{"formula": "In₂Ga₂SeTe₃", "sg": "R3m", "case": "biaxial ε∥ = -1.2%, (0001) plane", "xc": "SevenNet-l3i5 (machine-learned potential)", "volume [Å³/atom]": 27.3}
{"formula": "Mg₂Hg₃Zn₂S₇", "sg": "R3m", "xc": "SevenNet-0 (machine-learned potential)", "volume [Å³/atom]": 23.9}
{"formula": "Y₂Mo₂O₇ pyrochlore", "case": "uniaxial strain ε = +0.8% along [001]", "lab value": "unstrained Y2Mo2O7 (Fd-3m): volume 12.17 Å³/atom (diffraction)", "xc": "GGA-PBEsol", "volume [Å³/atom]": 12.1}
{"formula": "TaPdHg₂", "sg": "P4/mmm", "xc": "PET-OMat-S (machine-learned potential)", "volume [Å³/atom]": 18.9}
{"formula": "Sn4Si2TeSe", "sg": "P-6m2", "xc": "DFT-LDA", "volume [Å³/atom]": 23.9}
{"formula": "Cu₅Sn₄", "sg": "I4/mmm", "xc": "r²SCAN", "volume [Å³/atom]": 17.8}
{"formula": "hexagonal ZrO", "case": "biaxial ε∥ = +1.5%, (0001) plane", "lab value": "unstrained ZrO (Fm-3m): volume 12.33 Å³/atom (diffraction)", "xc": "PET-MAD-S 1.6 (machine-learned potential)", "volume [Å³/atom]": 13.2}
{"formula": "Mo6Al2C", "sg": "I4/mmm", "xc": "GGA-PBEsol", "volume [Å³/atom]": 14.4}
{"formula": "Mo₄CrAlN₂", "sg": "P-6m2", "xc": "r2SCAN-L", "volume [Å³/atom]": 12.6}
{"formula": "MgPbZn₂Te₄", "sg": "Amm2", "xc": "PET-MAD-S 1.6 (machine-learned potential)", "volume [Å³/atom]": 34.1}
{"formula": "TaTiW₂Co₈", "sg": "P3m1", "xc": "GGA-PBEsol", "volume [Å³/atom]": 11.8}
{"formula": "CaBe2Ge2-type UCo₂P₂", "xc": "HSE", "remark": "doubtful", "volume [Å³/atom]": 13.8}
{"formula": "CaIn₂Te₄", "sg": "I422", "case": "biaxial ε∥ = -3%, (001) plane", "xc": "GGA-PBEsol", "volume [Å³/atom]": 30.9}
{"formula": "ordered In₀.₃₇₅Ga₀.₆₂₅As", "sg": "R3m", "case": "P = 2 GPa", "xc": "r²SCAN", "volume [Å³/atom]": 24.2}
{"formula": "KBaSb", "sg": "P-62m", "xc": "HSE", "volume [Å³/atom]": 41.0}
{"formula": "Sr2Rh2GeSi", "sg": "P4mm", "xc": "DFT-LDA", "remark": "doubtful: it relaxed to a cell whose proportions differ from the given one's by over 8%", "volume [Å³/atom]": 22.6}
{"formula": "In₄N₃P", "sg": "Cc", "xc": "GGA-PBEsol", "volume [Å³/atom]": 17.6}
{"formula": "LaAlTeSe", "sg": "Pm", "case": "uniaxial strain ε = -2.25% along [010]", "xc": "r²SCAN", "volume [Å³/atom]": 27.3}
{"formula": "TiAl3-type Pd₃In", "sg": "I4/mmm", "case": "uniaxial strain ε = -3% along [100]", "xc": "GGA-PBEsol", "volume [Å³/atom]": 15.6}
{"formula": "Sm2ZnSi", "sg": "P4/mmm", "xc": "HSE", "volume [Å³/atom]": 26.5}
{"formula": "IrCuAl", "sg": "Imma", "xc": "GGA-PBEsol", "volume [Å³/atom]": 12.8}
{"formula": "Mg₃Hg₂S₄Se", "sg": "I-4m2", "xc": "PET-OMat-S (machine-learned potential)", "volume [Å³/atom]": 25.3}
{"formula": "double perovskite LiLa₂NbO₆", "xc": "HSE", "volume [Å³/atom]": 12.9}
{"formula": "CrIr", "sg": "P4/mmm", "xc": "MACE-MPA-0 (machine-learned potential)", "volume [Å³/atom]": 13.3}
{"formula": "Co₃Au₃In₂", "sg": "Pm", "xc": "r²SCAN", "volume [Å³/atom]": 16.2}
{"formula": "SiSe2", "sg": "Ibam", "case": "+1.5% uniaxial strain along [100]", "lab value": "unstrained SiSe2 (Ibam): volume 28.28 Å³/atom (diffraction)", "xc": "rev-vdW-DF2", "remark": "doubtful: it relaxed to a cell whose proportions differ from the given one's by over 8%", "volume [Å³/atom]": 27.7}
{"formula": "NbRu₂RhAl₂", "sg": "P4mm", "xc": "GGA-PBEsol", "volume [Å³/atom]": 14.0}
{"formula": "ZrTi₂PdNi₃P₄", "sg": "Pm", "case": "biaxial ε∥ = -1.5%, (001) plane", "xc": "r²SCAN", "volume [Å³/atom]": 13.9}
{"formula": "NbHfPt₂S₈", "sg": "C2/m", "xc": "rVV10", "volume [Å³/atom]": 20.4}
{"formula": "BaSrNH", "sg": "P6₃mc", "xc": "r2SCAN+D3(BJ)", "volume [Å³/atom]": 21.7}
{"formula": "HfTi₃SiC₂", "sg": "Cmcm", "xc": "HSE", "volume [Å³/atom]": 13.2}
{"formula": "Pt₃NiGe₄", "sg": "Pm", "xc": "r²SCAN", "volume [Å³/atom]": 15.7}